Calculated properties

formula & symmetry & system & method & remark & result & experiment \\
\hline
monoclinic Zn$_2$Al$_5$ & C2/m & Sn replacing Zn, biaxially strained by +1.5% in the (001) plane ({311} in cubic notation), substituted fraction 1/10 & PBE & doubtful & substitution energy E$_{sub}$ 0.50 eV & - \\
hexagonal TaN(10$\bar{1}$0) surface & P$\bar{6}$2m & 16.6 Å thin film & PBE & - & DOS within ~0.2 eV of E$_F$ 0.245 states/eV per atom & - \\
In2Ga2AlAs5 & R3m & (11-20) surface, 4.1 Å film & LDA & doubtful: it includes the strain energy of another functional's geometry & surface formation energy 0.59 J/m^2 & - \\
TiO$_2$ (anatase) & - & F replacing O, (001)-oriented, in-plane biaxial strain of +2.4%, 1 of 20 sites doped & PBE & - & cell length a 3.894 Å; c lattice constant 9.414 Å; average distance from the dopant site to its 3 nearest neighbors 2.154 Å; change in cell volume per atom 0.289 % & - \\
rhombohedral TiMoAl$_{10}$ & R$\bar{3}$ & - & BLYP & - & DOS within ~0.4 eV of E$_F$ 0.397 states/eV per atom & - \\
D022 NbAl3 & I4/mmm & Hf substituting for Nb, 1 in 9 & LDA & - & substitution energy E$_{sub}$ 0.24 eV & - \\
monoclinic Sr$_3$La$_4$ & Cm & - & PBEsol & - & DOS within ~0.4 eV of E$_F$ 1.554 states/eV per atom & - \\
zinc blende MgO(110) surface & - & 6.5 Å thin film & MACE-MPA-0 (machine-learned potential) & - & surface formation energy 1.39 J/m^2 & MgO (Fm-3m): mean surface energy = 0.957 J/m² (surface free energy, from surface enthalpy and entropy, powder heat capacity calorimetry) \\
orthorhombic Ta$_2$AsP(010) surface & Imm2 & 10.1 Å thin film & LDA & - & WF 4.91 eV & - \\
W & Im-3m & Mo substituting for W, 3.12% Mo & LDA & - & DOS within ~0.4 eV of E$_F$ 0.486 states/eV per atom & - \\
YPtBi & F-43m & neutral Pt vacancy, 24-atom cell & PBE0 & doubtful: the k-mesh, or the interpolation on it, may be too coarse & calculated largest spacing between adjacent energy levels near the Fermi level 0.610 eV; calculated highest occupied to lowest unoccupied eigenvalue gap 0.610 eV & - \\
2H-SiGe(11$\bar{2}$0) surface & - & H-terminated 5.9 Å slab & r2SCAN & - & ionisation energy 5.27 eV & - \\
orthorhombic Mn$_2$ZnS$_3$(001) surface & Immm & 21.4 Å thin film & PBEsol & not the ground state & net spin moment 1.44 Bohr magnetons per atom & - \\
rhombohedral In$_2$Al$_3$P$_4$As & R3m & Mg replacing In (next to 4 P), 1 out of 8 & r2SCAN & - & substitution energy E$_{sub}$ 0.31 eV & - \\
orthorhombic GeSe & - & nanosheet, 1L & GLLB-SC & - & calculated smallest direct gap 2.084 eV & GeSe (Pnma): smallest direct gap = 1.52 eV (nanostructure, 4 layers, diffuse reflectance) \\
Pd2AsP3 & P1 & - & LDA & - & average distance from P to its 4 nearest neighbors 2.284 Å & - \\